Calculated properties

PBE+D3(BJ) gives Janus SnSSe in P3m1 (+3.6% uniaxial strain along [11-20], other dimensions held) (remark: without LO-TO splitting) a highest zone-center phonon frequency of 294 cm⁻¹. PBE0 predicts that Co2GeSi in P21 (+1% uniaxial strain along [010]) (remark: doubtful: the step to a band edge, which was taken from another method's bands, may not hold here) has a computed band gap of 0.66 eV. DFT-PBEsol predicts that tetragonal ruthenium sesquisilicide (uniaxial strain ε = -1.5% along [001]) has a volume of 13.5 Å³ per atom. As measured, unstrained Ru2Si3 (P-4c2) has a volume of 13.47 Å³/atom (diffraction). DFT (r2SCAN) predicts that WNbGe$_2$Si$_2$ in Amm2, orthorhombic has a density of states within about 0.4 eV of the Fermi level of 0.268 states/eV per atom.